Simulation summary

Task: estimate the DFT (PBEsol) result for a (110) film of FeRh (about 10 Å thick, with Al for the outermost Fe).
Answer: work function Φ 4.87 eV

Q: What does DFT (PBE) give for the (101) surface of RuNiSi4 (P4/mmm) (12.7 Å film)?
A: The work function Φ is 5.13 eV.

Q: What does MS2 give for an isolated sheet of GaAlO₃ (gallium aluminum oxide) (R3m) (2-layer) (remark: doubtful)?
A: The work function Φ is 8.51 eV.

Q: What does DFT (PBEsol) give for the cobalt monoaluminide(101̄0) surface (R3̄m) (slab thickness = 3.9 Å)?
A: The work function Φ is 4.36 eV.

Q: What does DFT (PBEsol) give for the (112̄0) surface of Ti₂Co₃Al₃ intermetallic (R3m) (slab thickness = 4.1 Å)?
A: The work function Φ is 3.94 eV.

Task: estimate the DFT (PBE) result for the Ti₂CSn MAX phase(112̄0) surface (slab thickness = 7.9 Å).
Answer: work function Φ 3.70 eV

Q: What does DFT (r2SCAN) give for a film with its surfaces parallel to the (100) planes of tungsten(IV) oxide (~10 Å thick, outermost O replaced by Se)?
A: The work function Φ is 4.15 eV.

Task: estimate the DFT (PBEsol) result for the (100) surface of CoFe (Cmmm) (8.3 Å film).
Answer: work function Φ 4.23 eV

Q: What does DFT (PBEsol) give for the (101) surface of W₄Mo₃ intermetallic (I4/mmm) (slab thickness = 9.3 Å)?
A: The work function Φ is 4.08 eV.

Experiment gives the (110) surface of NiAl (Pm-3m) a work function of 4.81 eV (CsCl structure (B2), (110) face, photoemission low-energy cutoff).
Task: estimate the DFT (PBE) result for the (110) surface of B2 NiAl (Pm-3m) (6.1 Å film).
Answer: work function Φ 4.71 eV

Q: What does DFT (LDA) give for the (001) surface of MnP-type CrP (Pnma) (5.9 Å film) (remark: doubtful)?
A: The work function Φ is 5.02 eV.

Task: estimate the DFT (PBEsol) result for a film with its surfaces parallel to the (100) planes of barium monosilicide (~7 Å thick, outermost Ba replaced by Sr).
Answer: work function Φ 3.40 eV

Task: estimate the DFT (PBE) result for the (001) surface of Ta3GeSi5 (C2) (19.9 Å film).
Answer: work function Φ 4.27 eV

Task: estimate the rev-vdW-DF2 result for an isolated sheet of cobalt diiodide (P3̄m1) (2-layer).
Answer: work function Φ 4.79 eV

Task: estimate the DFT (r2SCAN) result for the Si₃C(110) surface (Imm2) (slab thickness = 16.1 Å).
Answer: work function Φ 4.62 eV

Q: What does DFT (PBEsol) give for the distrontium copper trioxide(001) surface (Immm) (slab thickness = 12.5 Å)?
A: The work function Φ is 2.14 eV.